Computed values

We ran DFT-PBEsol on MnZnSn2O6 in #146 and found that its lowest zone-center optical phonon frequency (negative if imaginary) is 113.5 cm^-1. We ran DFT-HSE06 on BaMnSnSb in #63 and found that its formation energy per atom is -0.57 eV atom⁻¹. We ran DD-r2SCANH on delafossite LaCuO2 in R-3m (+2.4% biaxial strain in the (0001) plane) and found that its calculated Eg (direct) is 4.689 eV. When zincblende MgSe is calculated with RPA@r2SCAN, the total energy with respect to the NiAs structure type is -4.24 meV/atom. When palmierite-type Ba3V2O8 (-1% isotropic strain within the (0001) plane) is calculated with BLYP, the ΔE vs. the undeformed cell is 1.387 meV/atom and the average of the two in-plane principal stresses (tension taken as positive) is -1.079 GPa. When LiMgSeCl in #160 is calculated with DFT-r2SCAN, the lattice parameter a is 4.127 Å, the unit-cell edge length c is 19.59 Å, the theoretical density is 2.511 g/cc and the average nearest-neighbor distance is 2.480 Å. When LuClI2 in #11 is calculated with PET-OMat-S+D3(BJ) (machine-learned potential), the formation energy per atom is -1.94 eV atom⁻¹. We ran DFT-PBEsol on HgS in #186 and found that its lowest zone-center optical phonon frequency (negative if imaginary) is 14.40 cm^-1. We ran DFT-PBEsol on As2O3 in Fdd2 (remark: without LO-TO splitting) and found that its highest phonon wavenumber at q = 0 (without LO–TO splitting) is 788 cm^-1. Measurements on As2O3 (P21/c) find a highest zone-centre phonon of 814 cm⁻¹ (Raman). We ran r2SCAN+D4 on Cu2SO in #69 and found that its mean atomic volume is 14.0 Å³/atom. We ran BLYP on LaNiCuSi2 in #119 and found that its mean atomic volume is 17.8 Å³/atom. We ran MS0 on La2Ag2O5 in #12 (-1.5% isotropic strain within the (100) plane) and found that its density of states N(E) averaged over approximately EF ± 0.2 eV is 0.263 states/eV per atom. When ZnNbF6 in P312 is calculated with PET-OMAD-S (machine-learned potential), the mean atomic volume is 13.0 Å³/atom. When Ta2CuCS2 in #156 is calculated with TM, the formation energy per atom is -0.77 eV atom⁻¹. When Zr2InN in #160 is calculated with MACE-MPA-0 (machine-learned potential), the K0 is 144 GPa. We ran SevenNet-0 (machine-learned potential) on V4Co4SiGe3 in #215 (P = 4 GPa) and found that its mean atomic volume is 13.6 Å³/atom. When Mg2GeO4 in #70 is calculated with vdW-DF-cx (remark: doubtful: it includes the strain energy of another functional's geometry), the formation energy per atom is -2.35 eV atom⁻¹. When LaRuCoAs2 in I-4m2 is calculated with DFT-r2SCAN, the theoretical density is 8.085 g/cc, the average nearest-neighbor distance is 2.545 Å, the lattice parameter a is 3.967 Å, the unit-cell edge length c is 11.71 Å and the ⟨d⟩ from the La site to its 16 NNs is 3.391 Å. We ran DFT-PBEsol on Ca2Os2Ge2C in #12 and found that its mean atomic volume is 17.8 Å³/atom. When Mg2Cd2Te3S in #8 is calculated with DFT-r2SCAN, the theoretical density is 4.546 g/cc, the average nearest-neighbor distance is 2.656 Å, the lattice parameter a is 14.81 Å, the lattice parameter b is 4.471 Å, the unit-cell edge length c is 7.726 Å and the β angle of the conventional unit cell is 100.5 deg. When ordered PbSe0.75S0.25 in #8 (at the lattice parameters of Sn4Se3S) is calculated with optB88-vdW, the calculated E_gap is 0.87 eV. When CdCN2 in #166 ([11-20], [1-100] shear strain component = +3.6%) is calculated with DSH, the calculated E_gap is 4.45 eV. We ran GW (G0W0 from r2SCAN) on Mg2Hg4Se3S3 in #1 and found that its calculated E_gap is 1.33 eV. We ran DFT (LDA) on LaN in #194 (remark: doubtful: the gap is so narrow that the bands may be crossed or inverted) and found that its calculated Eg (direct) is 0.134 eV.